DFT results

Task: estimate the GGA-PBEsol result for YCu (Pm-3m).
Answer: bulk modulus B_0 78 GPa
In the lab, YCu (Pm-3m) shows a bulk modulus of 70.5 GPa (single crystal, from single-crystal elastic constants).

Q: What does MACE-MPA-0 (machine-learned potential) give for Bi3HfHgLa (P21/m)?
A: The bulk modulus B_0 is 51 GPa.

Q: What does GGA-PBEsol give for SrSiAs2 (I-42d)?
A: The bulk modulus B_0 is 49 GPa.

Task: estimate the GGA-PBEsol result for PbGe3O8 (Cmmm).
Answer: bulk modulus B_0 197 GPa

Q: What does PET-OMat-S (machine-learned potential) give for strontium nitride bromide (R3m)?
A: The bulk modulus B_0 is 42 GPa.

Task: estimate the GGA-PBEsol result for Fe4Si3Ge (Im-3m).
Answer: bulk modulus B_0 246 GPa

Q: What does GGA-PBEsol give for GaPbTlBr6 (P3)?
A: The bulk modulus B_0 is 8 GPa.

Task: estimate the HSE06 hybrid DFT result for ReNbB2 (Amm2).
Answer: bulk modulus B_0 335 GPa

Q: What does MACE-MPA-0 (machine-learned potential) give for InNiPdSc (F-43m)?
A: The bulk modulus B_0 is 107 GPa.

Q: What does PET-OMAD-S (machine-learned potential) give for BiAlCdSe (R3m)?
A: The bulk modulus B_0 is 44 GPa.

Task: estimate the HSE06 hybrid DFT result for MoV (Pm-3m).
Answer: bulk modulus B_0 251 GPa

Q: What does GGA-PBEsol give for Cs2SrZn2S4 (C2/m)?
A: The bulk modulus B_0 is 28 GPa.

Task: estimate the PET-MAD-S 1.6 (machine-learned potential) result for RbRhTe2 (R-3m).
Answer: bulk modulus B_0 40 GPa

Task: estimate the GGA-PBEsol result for AgSbTe (C2/c).
Answer: bulk modulus B_0 37 GPa

Q: What does HSE06 hybrid DFT give for HgSnSe2 (P4/mmm)?
A: The bulk modulus B_0 is 59 GPa.

Task: estimate the PET-MAD-S 1.6 (machine-learned potential) result for GaIrRuCa2Si (Pmm2).
Answer: bulk modulus B_0 28 GPa